DFT results

| compound | symmetry | system | functional | remark | result | experiment |
|---|---|---|---|---|---|---|
| BiAlO3 | R3m | under 2.5 GPa | rVV10 | - | calculated minimum direct band gap 2.865 eV | - |
| Pb2Si6CGe7 | P3m1 | at 1.5 GPa | PBEsol | - | lattice parameter along the a axis 3.877 angstrom; cell parameter along the c axis 26.32 angstrom; ρ 5.348 g/cm^3; average nearest-neighbour interatomic distance 2.338 angstrom; shortest C–X distance (X in the first shell) 1.896 angstrom; longest C–neighbour distance in the first coordination sphere 1.896 angstrom | - |
| GaAlS3 | Cm | - | AM05 | - | calculated minimum direct band gap 1.306 eV | - |
| HgCl | Pm-3m | - | LDA | - | calculated VBM–CBM gap 0.00 eV | HgCl (I4/mmm): band gap = 3.5 eV |
| MoP2 | C2/m | ε_biax = +3% in the (001) plane | PBE | - | longest P–neighbour distance in the first coordination sphere 2.808 angstrom; strain perpendicular to the (001) plane -1.885 % | - |
| ordered MoSe1.5Te0.5 | P3m1 | - | LDA | - | lowest ω_opt(Γ) (< 0 if imaginary) 26.97 cm⁻¹ | - |
| KYZr2O6 | P4/mmm | - | PBEsol | - | m_e* 0.51 mₑ | - |
| Li2PBiO6 | R3 | - | HSE06 | - | calculated minimum direct band gap 2.948 eV | - |
| Pb2SbVO6 | Amm2 | +1% uniaxial deformation along [010] | LAK | - | density of states N(E) averaged over approximately E_F ± 0.2 eV 0.268 states/eV per atom; degree of spin polarisation around E_F 84.74 %; maximum local spin moment 1.585 Bohr magnetons | - |
| B2 MgSc | - | +2% uniaxial deformation along [110] | r²SCAN | - | ρ 2.443 g/cm^3; average nearest-neighbour interatomic distance 3.114 angstrom; shortest Sc–X distance (X in the first shell) 3.114 angstrom; longest Sc–neighbour distance in the first coordination sphere 3.141 angstrom; average transverse strain -0.452 % | - |
| Co3Pd | Imm2 | FM ordering | PBEsol | doubtful: it includes the strain energy of another functional's geometry | formation energy from the elements 0.09 eV per atom | - |
| spinel MgGa2O4 | - | under 6 GPa | PBEsol | without LO-TO splitting | highest Γ-point phonon frequency 709 cm⁻¹ | MgGa2O4 (alloy, Fd-3m) at ambient pressure: highest zone-centre phonon = 744 cm⁻¹ (Raman) |
| FeSe | - | freestanding sheet, uniaxial Δa/a_0 = -1%, with a the shortest lattice vector | PW91 | doubtful | calculated VBM–CBM gap 0.00 eV | - |
| HfZr2NbO8 | Pmm2 | +3.6% biaxial strain in the (001) plane | PET-OMat-S (machine-learned potential) | - | V/N 12.0 Å^3/atom | - |
| B2 RuGa | Pm-3m | - | r²SCAN | - | formation energy from the elements -0.33 eV per atom | formation enthalpy = -70.8 kJ/mol (give or take 0.024, by direct synthesis calorimetry) |
| ZrSiO4 | F-43m | at the lattice parameters of GeSiO4 | PBE | - | average nearest-neighbour interatomic distance 1.576 angstrom; Zr-site bond length averaged over the 4 nearest neighbours 1.817 angstrom | - |